Ga2NP in P3m1
functional: LAK
computed HOMO-LUMO gap: 0.000 eV

δ-H4NBr(110) surface, 8.4 Å thick film
functional: PBE0@PBE
computed smallest valence-to-conduction band gap at the same k-point: 5.604 eV

TaWS2Se2 in P-6m2, No. 187
functional: LDA
remark: doubtful: it includes the strain energy of another functional's geometry
E_form: -0.88 eV/atom

K2BrCl in P4/mmm, No. 123, neutral chlorine vacancy, supercell size: 32 atoms
functional: r2SCAN
net μ_spin per cell: 1 μB
largest atomic spin magnetic moment: 0.014 μB

full-Heusler TaFe2Al in Fm-3m, Mn substituting for Fe, 1 in 16
functional: PBEsol
ΔE_sub: 0.49 eV

Sc5Al2N7 in C2/m
functional: MACE-MPA-0 (machine-learned potential)
Hill-averaged shear modulus GH: 145.1 GPa
E_Hill: 356.4 GPa
polycrystalline Poisson's ratio ν (Hill average): 0.228

indium (In) in P63/mmc, No. 194
functional: r2SCAN+rVV10
volume per atom: 25.8 Å^3/atom
expt.: In (I4/mmm): volume 26.14 Å³/atom (diffraction)

nickel (Ni), (0001)-oriented film, t ≈ 8 Å, outermost Ni atoms replaced with Cu
functional: PBE
DOS near EF (about ±0.2 eV): 1.147 states/eV per atom
electron spin polarization in an energy window around EF: -65.27 %
largest atomic spin magnetic moment: 0.507 μB

Mg2TiGeO6 in R3, No. 146, neutral magnesium vacancy (site 2 of 2), supercell size: 40 atoms
functional: r2SCAN
computed widest gap in the density of states around EF: 3.183 eV
computed HOMO-LUMO gap: 0.141 eV

Li2TaNbO6 in R3, No. 146, neutral tantalum vacancy, 40-atom cell, chemical potentials of the pure elements
functional: PBEsol
defect formation energy: 16.98 eV

mitrofanovite Pt3Te4(10-11) surface, 10.3 Å thick film
functional: PBEsol
DOS near EF (about ±0.2 eV): 0.523 states/eV per atom

CoNi3Si8 in Pmmm, No. 47, iron-for-nickel substitution (site 1 of 2), 1 in every 6 substituted
functional: PBE
remark: doubtful
DOS near EF (about ±0.4 eV): 0.216 states/eV per atom

TiNbCuAl5 in P4/mmm, No. 123, hafnium-for-niobium substitution, 1 in every 4 substituted
functional: PET-OMat-S (machine-learned potential)
ΔE_sub: 0.17 eV

tantalum monocarbide (TaC) in I4/mmm, No. 139, boron-for-carbon substitution, doped at 1 in 16, biaxially strained by -1.6% in the (001) plane
functional: PBEsol
DOS near EF (about ±0.4 eV): 0.312 states/eV per atom

NaLi2AgCl4 in R3m
functional: PBE
volume per atom: 20.1 Å^3/atom

TiB in Pnma, neutral Ti vacancy, 32-atom cell
functional: r2SCAN
mean radial shift ⟨Δr⟩ of the defect's first neighbours (negative if inward): 0.027 angstrom
maximum host-atom displacement: 0.091 angstrom